Calculated properties

Calculations on ordered In0.25Ga0.75As (Amm2) (+1.5% biaxial strain in the (001) plane) with r2SCAN meta-GGA (remark: without LO-TO splitting) yield a highest optical phonon frequency at Γ of 250 cm-1.
With SevenNet-l3i5 (machine-learned potential), we obtain for ordered W0.5Mo0.5O3 (Pmm2) (remark: without LO-TO splitting) a highest optical phonon frequency at Γ of 925 cm-1.
Calculations on ZrN (P63/mmc) with DFT (PBE) (remark: without LO-TO splitting) yield a highest optical phonon frequency at Γ of 619 cm-1.
With DFT (PBEsol), we obtain for wurtzite InAs (P63mc) (remark: without LO-TO splitting) a highest optical phonon frequency at Γ of 211 cm-1. When InAs (P63mc) is measured, the highest zone-centre phonon is 217.2 cm⁻¹ (nanostructure, 78 K, Raman scattering).